| crystal | space group | case | method | atomic volume [Å^3/atom] | experiment |
|---|---|---|---|---|---|
| trigonal ordered Si0.5Sn0.5 | P3m1, trigonal | (0001) in-plane biaxial strain of +1.5% | PBE | 29 | - |
| Li4V3GaO8 | C2/m | - | PBE+U | 9 | - |
| rock-salt InN | - | - | LDA | 13 | InN (P63mc): volume 15.39 Å³/atom (diffraction) |
| GeSi3C3Sn | P3m1 | - | rVV10 | 15 | - |
| hexagonal Ru3Ni | P-6m2, hexagonal | - | PBEsol | 13 | - |
| hexagonal Ta3RuC2 | P63/mmc, hexagonal | - | AM05 | 13 | - |
| LuZn3PAs2 | P-6m2 | - | rev-vdW-DF2 | 26 | - |
| tetragonal MnCoSn4 | I422, tetragonal | (110) in-plane biaxial strain of +1.5% | MACE-MPA-0 (machine-learned potential) | 20 | - |
| TaNbCo6 | P4/mmm | at 16 GPa | PBEsol | 11 | - |
| orthorhombic Tb3Ni4Ge4 | Immm, orthorhombic | - | PBE | 17 | - |
| spinel CoCr2O4 | - | - | PET-OMat-S (machine-learned potential) | 11 | volume 10.34 Å³/atom (diffraction) |
| rhombohedral InGaCuO4 | R3m, rhombohedral | -1% uniaxial strain parallel to [0001] | SevenNet-l3i5 (machine-learned potential) | 12 | - |